Simulation summary

cesium neptunium selenide CsNpSe<sub>2</sub> [P6<sub>3</sub>/mmc] | r2SCAN+rVV10 | sizes of spin moments (with spin-orbit coupling, Np) 3.62 μB | net spin moment (with spin-orbit coupling) 3.88 μB per formula unit
Ca-Co-Ga compound CaCoGa<sub>5</sub> [P4/mmm] | r2SCAN | nearest neighbours (Co–Ga) 2.46 Å | nearest neighbours (Ca–Ga) 2.97 Å
LaAl3 [Cmcm] | r2SCAN | volume 22.6 Å³ per atom
Ca-Al-Sn compound Ca<sub>5</sub>Al<sub>2</sub>Sn [I4/mcm] | r2SCAN | volume 31.2 Å³ per atom
Zr-Co-Rh-Ga compound ZrCoRhGa [F-43m] | r2SCAN | states at the Fermi level per eV per atom of its element (Zr 4d) 0.32 | states at the Fermi level per eV per atom of its element (Co 3d) 0.24 | states at the Fermi level per eV per atom of its element (Rh 4d) 0.29 | states at the Fermi level per eV per atom of its element (Ga 4s) 0.017 | states at the Fermi level per eV per atom of its element (Ga 4p) 0.22
barium tantalum phosphide BaTaP [P4/nmm] | r2SCAN+rVV10 | mean interband ε2 from 800 to 2500 nm 17
lanthanum yttrium silicide LaY<sub>2</sub>Si<sub>4</sub> [Immm] | r2SCAN | electrons per atom (filled shells, Si 3p) 2.9 | band centre from the Fermi level (filled shells, Si 3p) -3.49 eV
Pd-Ag-Au compound Pd<sub>2</sub>Ag<sub>9</sub>Au [P-1] | r2SCAN | states at the Fermi level 0.28 per eV per atom
CaLaGa3O7 [Cmm2] | r2SCAN shifted to the HSE06 gap | refractive index at 589 nm (along a) 1.81 | refractive index at 589 nm (along b) 1.85 | refractive index at 589 nm (along c) 1.86
BaAg2Ga3 [Cmcm] | r2SCAN | mean Bader basin volume (Ba) 27.9 Å³ | mean Bader basin volume (Ag) 21.0 Å³ | mean Bader basin volume (Ga) 20.5 Å³
C<sub>30</sub>H<sub>28</sub>N<sub>2</sub>O<sub>4</sub>S<sub>4</sub> [P-1] | r2SCAN+rVV10 | field gradient Vzz (N) -7.44 ×10²¹ V/m² | field gradient's asymmetry (N) 0.05 | quadrupole coupling size (N) 3.68 MHz | highest NQR line (N) 2.80 MHz
Zr-Rh-Au compound ZrRh<sub>2</sub>Au [P4/mmm] | r2SCAN | volume 16.0 Å³ per atom
strontium iron ruthenium oxide Sr<sub>3</sub>Fe<sub>2</sub>RuO<sub>9</sub> [P-3m1] | r2SCAN+U | states at the Fermi level per eV per atom of its element (Sr 4d) 0.001 | states at the Fermi level per eV per atom of its element (Fe 3d) 0.11 | states at the Fermi level per eV per atom of its element (Ru 4d) 0.040 | states at the Fermi level per eV per atom of its element (O 2p) 0.084
Ba-Ir-Zn-Ga compound BaIrZn<sub>2</sub>Ga [P4/mmm] | r2SCAN | volume 23.0 Å³ per atom
lithium manganese titanium sulfide Li<sub>3</sub>MnTi<sub>2</sub>S<sub>6</sub> [C2/m] | HSE06 | calculated least direct gap 1.18 eV
yttrium nickel neptunium oxide YNiNpO<sub>6</sub> [P-31c] | r2SCAN+U | nearest neighbours (Np–O) 2.01 Å | nearest neighbours (Ni–O) 2.06 Å | nearest neighbours (Y–O) 2.28 Å
platinum gallium silicide Pt<sub>6</sub>GaSi [I-42m] | r2SCAN | absorption of a small sphere in water (400 to 700 nm) 12 μm²/μm³ | absorption of a small sphere in water (700 to 1350 nm) 3.6 μm²/μm³
CaNF [C2/m] | r2SCAN shifted to the HSE06 gap | refractive index at 589 nm (along c) 1.70 | refractive index at 589 nm (along b) 2.15 | refractive index at 589 nm (perpendicular to the bc plane) 2.21
BaTeSe<sub>2</sub> [P2/m] | r2SCAN+rVV10 | nearest neighbours (Te–Se) 2.82 Å | nearest neighbours (Ba–Se) 3.39 Å
calcium manganese nitride Ca<sub>2</sub>MnN<sub>3</sub> [C2/c] | r2SCAN | field gradient Vzz (Mn) 1.81 ×10²¹ V/m² | field gradient's asymmetry (Mn) 0.89 | quadrupole coupling size (Mn) 14.5 MHz | highest NQR line (Mn) 3.89 MHz
scheelite-type strontium chromate | r2SCAN shifted to the HSE06 gap | refractive index at long wavelengths 2.08 | electronic permittivity 4.31 | refractive index at 589 nm 2.16 | birefringence at long wavelengths 0.044 | birefringence at 589 nm 0.046 | Abbe number 17 [measured: SrCrO4 (P21/c): refractive index 2.01]
C<sub>16</sub>H<sub>9</sub>ClO<sub>4</sub> [P-1] | r2SCAN+rVV10 shifted to the HSE06 gap | refractive index at long wavelengths 1.88 | electronic permittivity 3.52 | refractive index at 589 nm 1.96 | birefringence at long wavelengths 0.474 | birefringence at 589 nm 0.577 | Abbe number 14
yttrium rhodium iridium silicide Y<sub>2</sub>RhIr<sub>3</sub>Si<sub>4</sub> [P-4m2] | r2SCAN | states at the Fermi level per eV per atom of its element (Y 4d) 0.68 | states at the Fermi level per eV per atom of its element (Rh 4d) 0.28 | states at the Fermi level per eV per atom of its element (Ir 5d) 0.39 | states at the Fermi level per eV per atom of its element (Si 3p) 0.32
LaScIr2Ga2 [P-3m1] | r2SCAN | interband ε2 (3 eV) 11 | interband ε2 (5 eV) 6.5
lithium lead neptunium sulfide Li<sub>3</sub>Pb<sub>2</sub>NpS<sub>6</sub> [C2/m] | HSE06 | calculated band gap 1.20 eV
strontium magnesium silicide SrMgSi<sub>2</sub> [Pnma] | r2SCAN | quadrupole coupling size (Mg) 2.95 MHz | highest NQR line (Mg) 0.789 MHz
C<sub>2</sub>H<sub>5</sub>IN<sub>6</sub>PbS [P2<sub>1</sub>/c] | r2SCAN+rVV10 | bulk modulus 22 GPa
cobalt zinc phosphide Co<sub>6</sub>ZnP<sub>4</sub> [P-6m2] | r2SCAN | volume 11.1 Å³ per atom
magnesium oxide [R-3m] | HSE06 | calculated band gap 5.84 eV [measured: MgO (Fm-3m): band gap 7.8 eV]
Ti6IrGa [Pm-3] | r2SCAN | mean Bader basin volume (Ti) 12.7 Å³ | mean Bader basin volume (Ir) 28.6 Å³ | mean Bader basin volume (Ga) 22.8 Å³
Y-Ru-Rh compound Y<sub>2</sub>Ru<sub>3</sub>Rh [R-3m] | r2SCAN | unscreened plasma energy of free electrons 3.71 eV | least unscreened plasma energy over polarisations 2.87 eV | lowest plasmon 10.28 eV | plasmonic quality −ε1/ε2 at 633 nm 0.47 | sunlight absorbed by an opaque piece 31 % | daylight through a 10 nm film 13 %
magnesium aluminum silicide MgAl<sub>2</sub>Si<sub>2</sub> [P-3m1] | r2SCAN | plasma frequency 1.85 eV | rms Fermi velocity 4.33 ×10⁵ m/s | resistivity times mean free path 67.2 ×10⁻¹⁶ Ω m² | lowest plasma frequency 1.79 eV | highest plasma frequency 1.95 eV | resistivity times mean free path along best axis 59.2 ×10⁻¹⁶ Ω m²